PET-OMat-S (machine-learned potential) run on gold finished: G_VRH = 2.76 GPa, Young's modulus (Voigt–Reuss–Hill average) = 8.23 GPa, c11 = 132.8 GPa, c12 = 130.8 GPa, c44 = 5.35 GPa [observed: shear modulus 27 GPa, Young's modulus 78 GPa (293 K), C11 186 GPa (fcc, single crystal, 298 K), C12 161 GPa (single crystal, 298 K), C44 42 GPa (fcc, 298 K)]
EAM (force field) run on TiWAl4 [Amm2] (remark: without LO-TO splitting) finished: highest phonon wavenumber at q = 0 (without LO–TO splitting) = 283 1/cm
PBE run on Cd2ZnSeTe2 [P3m1, #156] finished: atomic volume = 32.2 Å³ per atom
MACE-MPA-0 (machine-learned potential) run on CoFe [Fd-3m] finished: relative energy vs. R-3m ordering = -0.292 meV atom⁻¹
WC run on NbMo3Te8 [P-6m2, #187] finished: average DOS within approximately ±0.4 eV of the Fermi level = 0.279 states/eV per atom
PBE0@PBE run on Hf2SnGeO8 [Cmmm, #65], under biaxial strain of +1.5% in the (010) plane, other dimensions fixed finished: calculated direct band gap = 4.259 eV
PBE run on ScPb2SbO6 [P4/mmm, #123] finished: lowest optical-branch frequency at the BZ center (negative for an imaginary mode) = -134.0 1/cm
PBEsol run on AuCuAl2O4 [P-6m2, #187], P = 9 GPa finished: atomic volume = 10.0 Å³ per atom
PBEsol run on LaZn2 [P6/mmm, #191], under +0.75% shear between [1-100] and [0001] finished: mean nearest-neighbour distance = 2.830 angstrom, shortest La–X distance (X in the first shell) = 3.174 angstrom, maximum distance from La to its first-shell neighbors = 3.506 angstrom
SevenNet-0 (machine-learned potential) run on CSi3 [Pmn2_1, #31] (remark: doubtful: it relaxed to a cell whose proportions differ from the given one's by over 8%) finished: atomic volume = 14.5 Å³ per atom
LDA (VWN) run on SnNaTeSe [R3m], at 8 GPa finished: average DOS within approximately ±0.2 eV of the Fermi level = 0.332 states/eV per atom, mean magnitude of the group velocity on the Fermi surface = 5.766 10⁵ m/s
CHGNet 0.3.0 (machine-learned potential) run on Mn4ZnO8 [C2/m, #12] finished: incompressibility = 69 GPa
PET-MAD-S 1.6 (machine-learned potential) run on Sc3InN4 [Pm-3m] finished: E_f = -1.64 eV atom⁻¹
PBEsol run on CuPt-ordered Ga2PAs finished: atomic volume = 21.3 Å³ per atom
PBEsol run on Ga5Al3P4As4 [Cm, #8] finished: incompressibility = 78 GPa
PBEsol run on Sc2GaAlO6 [P-6m2, #187] finished: electron effective mass = 0.54 m0